Calculated properties

HSE06 hybrid DFT run on SnFe₂Sr₃O₉ in P3̄m1 (remark: doubtful: it includes the strain energy of another functional's geometry) finished: E_form = -2.08 eV per atom
PBEsol+D3(BJ) run on C₅N₄ in R3c, at p = 1 GPa (remark: doubtful) finished: hole effective mass (harmonic mean over directions) = 2.594 m_e
DFT-LDA run on zinc-blende TaN finished: E_form = -1.06 eV per atom; vs experimental value: TaN (hexagonal): formation enthalpy -251 kJ/mol, or -1.3 eV/atom (298 K)
HSE06 hybrid DFT run on Cu5S in C2/m (remark: doubtful: it relaxed to a cell whose proportions differ from the given one's by over 8%) finished: E_form = 0.04 eV per atom
OFR2 run on ZrGe in Pnma finished: average volume per atom = 18.5 A^3/atom
HSEsol run on GaYO₃ in R3c finished: average volume per atom = 11.0 A^3/atom
HSE06 hybrid DFT run on Au₂Mo in Immm (remark: doubtful: it includes the strain energy of another functional's geometry) finished: E_form = 0.47 eV per atom
DFT-LDA run on LuAlH6 in R-3m, at 6 GPa finished: calculated E_g^dir = 2.482 eV
optPBE-vdW run on SnGd₃O in Pm3̄m finished: net magnetization = 4.22 μ_B/atom
HSE06 hybrid DFT run on corundum-type In₂O₃ in R3̄c, sheared by +0.75% between the [0001] and [11̄00] axes finished: calculated E_g^dir = 2.765 eV, strain energy = 0.153 meV/atom, σ_shear = 0.502 GPa; vs experimental value: unstrained In2O3 (cubic, Ia-3): band gap 2.8 eV
r2SCAN+rVV10 run on Nb₄Ti in C2/m, +1.6% [100] uniaxial strain, lateral dimensions fixed finished: electronic density of states near the Fermi level (within about 0.2 eV) = 1.328 states/eV per atom
HSE06+D3 run on CS₂ in Pbcn finished: average volume per atom = 30.3 A^3/atom
OFR2 run on WAs₂ in Cmc2₁ finished: average volume per atom = 17.0 A^3/atom
DFT (PBEsol) run on UAsTe in P4/nmm finished: average volume per atom = 23.9 A^3/atom; vs experimental value: volume 25.36 Å³/atom (diffraction)
r2SCAN+D3(BJ) run on C₆H₁₁NO₅ in P1, at p = 2 GPa finished: calculated E_g^dir = 5.344 eV
DFT-LDA run on Ca₃SO₆ in R3̄ finished: hole effective mass (harmonic mean over directions) = 2.167 m_e
r2SCAN meta-GGA run on Ti₃C₂Si in P6₃/mmc, +1% equibiaxial strain in (101̄0) finished: average volume per atom = 12.2 A^3/atom; vs experimental value: unstrained Ti3C2Si (P63/mmc): volume 11.89 Å³/atom (diffraction)
DFT (PBEsol) run on Cu₂ScSi₂ in I4/mmm, at p = 16 GPa finished: electronic density of states near the Fermi level (within about 0.2 eV) = 0.224 states/eV per atom
MACE-MPA-0 (machine-learned potential) run on Ga₂IrNb₅ in I4/mmm finished: lowest q = 0 optical phonon frequency ν_opt (minus sign if imaginary) = 44.45 cm^-1
PBEsol+SOC run on Mn2Fe3Al4 in P-3m1 finished: net magnetization = 0.71 μ_B/atom
DFT-LDA run on Pt2Te3 in R-3m finished: electronic density of states near the Fermi level (within about 0.2 eV) = 0.295 states/eV per atom
r2SCAN meta-GGA run on TiMnRuAl in F-43m, spins up-up-down-down finished: calculated band-gap energy = 0.00 eV
rVV10 run on C₆H₆In₂F₂O₄ in P1̄, at p = 1 GPa finished: average volume per atom = 10.5 A^3/atom
PET-OMat-S (machine-learned potential) run on Al₈W in I4/mmm, -1% equibiaxial strain in (001) finished: strain energy = 1.493 meV/atom, ⟨σ_∥⟩ (tension positive) = -1.506 GPa
optB86b-vdW run on SnCo₂Cr in Fm3̄m finished: net magnetization = 1.00 μ_B/atom
rev-vdW-DF2 run on Zr₃Te₂ in I4/mmm finished: K_0 = 52 GPa
HSE06 hybrid DFT run on MnHfSe₄ in C2/m finished: electronic density of states near the Fermi level (within about 0.2 eV) = 0.165 states/eV per atom, spin polarization near the Fermi level = 85.60 %, largest on-site spin moment = 3.801 Bohr magnetons
vdW-DF-C09 run on PbAg2SnS4 in Imma (remark: doubtful: it includes the strain energy of another functional's geometry) finished: E_form = -0.43 eV per atom
BEEF-vdW run on Sn₄PdRhBa₂ in Amm2 finished: electronic density of states near the Fermi level (within about 0.2 eV) = 0.475 states/eV per atom
SevenNet-0 (machine-learned potential) run on PtAlNi in P3m1 finished: K_0 = 181 GPa
r2SCAN meta-GGA run on Cd₃LiKO₄ in Cm, at the lattice parameters of KLiZn₃O₄ finished: electron effective mass = 0.31 m_e
DFT (PBEsol) run on Mo₂Ta₂ZrC₅ in C2/m finished: electronic density of states near the Fermi level (within about 0.2 eV) = 0.267 states/eV per atom